First-principles data

Compound & Symmetry & Case & Method & Remark & Result & measured \\
\hline
TeS2 & C2 & no spin & r2SCAN+rVV10 & - & crystallographic density D$_x$ 3.94 g cm⁻³; crystal binding energy relative to isolated atoms 2.83 eV per atom & - \\
Mo$_2$SrO$_5$ & Pmma & - & r²SCAN & - & average volume per atom 12 Å³/atom & - \\
MoO2Cl & Cm & - & r2SCAN+rVV10 & the magnetic order is undecided & largest local moment 0.10 Bohr magnetons; μ_0M_s 0.05 T; magnitude of the spin polarisation P at the Fermi energy 19 % & - \\
La2Pd3Cu2 & Cmcm & - & r²SCAN & - & crystallographic density D$_x$ 8.48 g cm⁻³; energy above the lowest-energy combination of other phases 58 meV/atom; crystal binding energy relative to isolated atoms 4.57 eV per atom; density of states at the Fermi level 0.41 per eV per atom & - \\
Co$_4$WTaB$_2$ & P2$_1$/m & - & r²SCAN & - & shear modulus G 147 GPa; elastic modulus 375 GPa & - \\
AlScNiS$_4$ & Cm & - & r2SCAN+rVV10 & - & formation energy -1.3 eV per atom & - \\
PtSrAs & P6$_3$/mmc & - & HSE & - & calculated bandgap energy 0.0 eV & band gap = 0 eV (a metal, no gap) \\
manganese monoxide & C2/c & - & r²SCAN & - & formation energy -1.9 eV per atom & MnO (cubic, Fm-3m): formation enthalpy = -385 kJ/mol (298 K) \\
FePdAl2 & Fm-3m & no spin & r2SCAN+rVV10 & - & average volume per atom 13 Å³/atom & - \\
Ag2Th2N2TeSe & P4mm & (001) surface & r²SCAN & - & E$_{surf}$ 0.7 J/m² & - \\
SnV$_2$ & I4/mmm & - & r²SCAN & - & largest local moment 1.73 Bohr magnetons; μ_0M_s 0.00 T; energy of the lowest non-ferromagnetic order relative to the ferromagnetic state -123.7 meV per magnetic atom & - \\
potassium cyanide & P4/mmm & - & r²SCAN & - & net magnetization 0.0 μB/atom & - \\
NbTa$_2$NiN$_4$ & Pnnm & - & r²SCAN & - & crystallographic density D$_x$ 11.49 g cm⁻³; energy above the lowest-energy combination of other phases 234 meV/atom; crystal binding energy relative to isolated atoms 6.68 eV per atom; density of states at the Fermi level 0.35 per eV per atom & - \\
BiLa$_2$S$_5$ & P$\bar{1}$ & - & r2SCAN+rVV10 & - & net magnetization 0.0 μB/atom & - \\
PtSi$_2$As$_4$ & P2$_1$/c & - & r2SCAN+rVV10 & - & formation energy -0.2 eV per atom & - \\
Hf$_2$CaSrO$_6$ & Pmc2$_1$ & - & HSE & - & B (HSE06) 166 GPa; G$_{HSE06}$ 99 GPa; E (HSE06) 247 GPa & - \\